Computed values

- GdLaF6 (#187): HSE06 cell volume per atom 13.0 Å^3/atom
- RbNbMo2S3 (P21/m): PBE cell volume per atom 24.0 Å^3/atom
- ZrTi2N (Imma): r²SCAN cell volume per atom 15.2 Å^3/atom
- Au2Hf3 (#129): r²SCAN cell volume per atom 20.0 Å^3/atom
- PdNi3MnLa (#194): r²SCAN cell volume per atom 15.7 Å^3/atom
- FeWCl5 (C2/m): r2SCAN+U+rVV10 cell volume per atom 23.3 Å^3/atom [measured: FeWCl5 (C2/c): volume = 22.21 Å³/atom (298 K, diffraction)]
- L12 Ni3Si: r²SCAN cell volume per atom 10.4 Å^3/atom
- CaHg3 (Pm-3m), no spin: r²SCAN cell volume per atom 25.0 Å^3/atom
- SrKCs2F6 (#225): r²SCAN cell volume per atom 22.5 Å^3/atom
- CuNaF4 (#12): r²SCAN cell volume per atom 12.5 Å^3/atom
- CsCaO3H3 (#1): r2SCAN+rVV10 cell volume per atom 13.1 Å^3/atom
- BeCO3 (Ama2): PBE cell volume per atom 10.7 Å^3/atom
- Ba2TeF2 (#139): r2SCANh cell volume per atom 26.9 Å^3/atom
- MgSb2As2 (#14): r²SCAN cell volume per atom 27.2 Å^3/atom
- Sc2OsPt3Zn2 (R3m): r²SCAN cell volume per atom 15.5 Å^3/atom
- Au3Cs3As2 (#166): r²SCAN cell volume per atom 33.9 Å^3/atom
- V2H (I41/amd): r²SCAN cell volume per atom 9.5 Å^3/atom
- RuNa2SbO6 (#148): r²SCAN cell volume per atom 12.6 Å^3/atom
- NaAgN2O4 (#43): r²SCAN cell volume per atom 13.7 Å^3/atom [measured: volume = 14.39 Å³/atom (diffraction)]
- KAlS2O8 (#148): HSE06 cell volume per atom 13.3 Å^3/atom [measured: KAlS2O8 (P321): volume = 12.72 Å³/atom (diffraction)]
- V2P (Pnma): PBE cell volume per atom 12.7 Å^3/atom
- PdNiNa2F6 (#7): r2SCAN+U cell volume per atom 12.7 Å^3/atom
- RhYB (#187): r²SCAN cell volume per atom 16.3 Å^3/atom
- Bi2ZnMgCa (#156): HSE06+D3 cell volume per atom 26.9 Å^3/atom